First-principles data

SOGGA11 predicts that wurtzite BP in P63mc (uniaxial [0001] strain of -2.4%) has a volume per atom of 11 Å³/atom. When unstrained BP (F-43m) is measured, the volume is 11.68 Å³/atom (diffraction).
LDA gives LaPdGaAl2 in Imm2 a density of electronic states g(E) within roughly 0.2 eV on either side of the Fermi level of 0.493 states/eV per atom.
rVV10 predicts that monoclinic ZrSnSe2Te2 in P2/m (remark: without LO-TO splitting) has a highest phonon wavenumber at q = 0 (without LO–TO splitting) of 210 cm-1.
HSE06 predicts that tetragonal CsRbAgCl7 in I-4m2 (remark: doubtful: it includes the strain energy of another functional's geometry) has an excess enthalpy over a mechanical mixture of I4/mmm Cs2AgCl7 and I4/mmm Rb2AgCl7 of 0.499 meV per atom.
optPBE-vdW predicts that hexagonal LaGeAl in P63/mmc has a volume per atom of 24 Å³/atom. In the lab, LaGeAl (I41md) shows a volume of 23.23 Å³/atom (diffraction).
SevenNet-0 (machine-learned potential) predicts that orthorhombic MgLaNO in Pmc21 (remark: without LO-TO splitting) has a highest phonon wavenumber at q = 0 (without LO–TO splitting) of 485 cm-1.
PBEsol gives rhombohedral Nb4C3 in R3m a D_calc of 7.907 g/cm3, an average nearest-neighbor distance ⟨dNN⟩ of 2.183 angstrom, an a of 3.118 angstrom, a unit-cell edge length c of 30.50 angstrom and an average Nb-site bond length (first coordination sphere) of 2.207 angstrom.
MS2 gives CaAl2S4 in P-42m a ΔHf of -1.5 eV atom⁻¹.
PBEsol gives Cs2LiScCl6 in P-3m1 a bulk modulus B of 15 GPa.
HSE06 gives tetragonal LiAgGa2Te4 in I-4 a theoretical band gap of 1.9 eV.
PET-MAD-S 1.6 (machine-learned potential) gives rhombohedral Pb4SSeTe2 in R-3m a ΔHf of -0.6 eV atom⁻¹.
PBEsol0 gives rhombohedral Y2CS in R3m (biaxial ε∥ = -1.5%, (11-20) plane) a theoretical min. direct gap of 1.642 eV.
SevenNet-0 (machine-learned potential) gives C15b HfNi5 a volume per atom of 12 Å³/atom.
HSE06 gives monoclinic Sc2AlGaN4 in C2/m a lowest zone-centre optic mode frequency (negative when imaginary) of 151.9 cm-1.
r2SCAN predicts that Nb2MoRu9 in P-3m1 (remark: without LO-TO splitting) has a highest phonon wavenumber at q = 0 (without LO–TO splitting) of 222 cm-1.
PBEsol predicts that monoclinic Sn7S2Se2Te3 in C2/m (remark: without LO-TO splitting) has a highest phonon wavenumber at q = 0 (without LO–TO splitting) of 178 cm-1.